B₂CoFe₄Si [I4/mcm] | r2SCAN with spin–orbit coupling | magnetic anisotropy constant 0.19 MJ/m³ | magnetic anisotropy energy 0.018 meV per magnetic atom | magnetic anisotropy field 0.31 T | magnetic hardness parameter 0.32 | bound on the energy product 298 kJ/m³ | spin magnetisation 1.53 T [experiment: B2CoFe4Si (alloy, tetragonal Cr5B3 type, I4/mcm): saturation moment per atom 0.905 μB (5 K, SQUID magnetometry)]